Calculated properties

At the PET-OMat-S (machine-learned potential) level, AlB2-type ScB$_{2}$ shows a V/N of 10.1 Å3/atom. In the lab, it shows a volume of 10.08 Å³/atom (diffraction). According to r²SCAN+rVV10, TiAgIn (space group P63/mmc) has a V/N of 18.4 Å3/atom. At the PBEsol level, Ba2ScTaO6 (space group C2/m) shows a V/N of 13.8 Å3/atom. At the rVV10 level, GaSe (space group No. 8) shows a V/N of 25.6 Å3/atom. Experiment gives GaSe (P63/mmc) a volume of 24.13 Å³/atom (diffraction). At the SCAN+rVV10 level, BiSBr (space group No. 11) (-1.6% equibiaxial strain in (100)) shows a V/N of 30.1 Å3/atom. In experiments on unstrained BiSBr (Pnma), the volume is 26.00 Å³/atom (diffraction). At the rVV10 level, LiH$_{2}$N (space group No. 113) shows a V/N of 7.6 Å3/atom. As measured, LiH2N (I-4) has a volume of 8.15 Å³/atom (diffraction). At the GFN1-xTB (tight binding) level, V$_{3}$Ti$_{2}$C$_{4}$ (space group No. 12) (8 GPa) shows a V/N of 9.4 Å3/atom. At the MACE-MPA-0 (machine-learned potential) level, SnAuNi (space group No. 139) shows a V/N of 17.8 Å3/atom. At the r²SCAN+SOC level, Ta4W3Al (space group Pmmm) shows a V/N of 16.8 Å3/atom. According to r²SCAN+rVV10, PbPtSbO$_{6}$ (space group No. 149) has a V/N of 13.2 Å3/atom. According to r2SCAN, ordered ScSb$_{0.2}$As$_{0.8}$ (space group No. 71) has a V/N of 21.5 Å3/atom. According to PET-OMat-S (machine-learned potential), Ga$_{2}$In$_{2}$As$_{3}$Sb (space group No. 156) (-1% equibiaxial strain in (0001)) has a V/N of 28.0 Å3/atom. At the r2SCAN level, MnAgO$_{2}$ (space group No. 12) (remark: not the ground state) shows a V/N of 12.5 Å3/atom. According to r2SCAN, InSb (+2% [110] uniaxial strain) has a V/N of 35.5 Å3/atom. In experiments on unstrained InSb (F-43m), the volume is 33.85 Å³/atom (diffraction). According to PBEsol, Pb$_{2}$Sb$_{2}$O$_{4}$IBr (space group No. 6) has a V/N of 22.9 Å3/atom. At the PET-MAD-S 1.6 (machine-learned potential) level, RhTi$_{2}$ (space group No. 139) (-1% [001] uniaxial strain) shows a V/N of 15.2 Å3/atom.